DFT results

| compound | space group | system | experiment | functional | volume [Å³ per atom] |
|---|---|---|---|---|---|
| C18H4F4N4S4 | P-1, no. 2 | - | volume 12.15 Å³/atom (93 K, diffraction) | r2SCAN+D3(BJ) | 12.0 |
| AuRh7 | Fm-3m, no. 225 | -2.4% [110] uniaxial strain | - | DFT (PBEsol) | 13.8 |
| Ir7Pd2 | P-62m, no. 189 | - | - | DFT (PBEsol) | 14.3 |
| Lu5CSe4 | I4/m | - | - | SevenNet-0 (machine-learned potential) | 21.3 |
| CH6BF4N3 | R3m, no. 160 | at 6 gigapascals | CH6BF4N3 (R3m) at ambient pressure: volume 9.73 Å³/atom (diffraction) | rVV10 | 7.4 |
| RuInO4 | P2_1/c, no. 14 | -1.5% (001) biaxial strain | - | PET-OMat-S (machine-learned potential) | 11.9 |
| Ag3GeS4 | Pmn2_1, no. 31 | +2% [001] uniaxial strain | - | DFT (PBEsol) | 21.6 |
| BaPd2S4 | P2_1/m, no. 11 | -0.8% (001) biaxial strain | - | DFT (PBEsol) | 21.4 |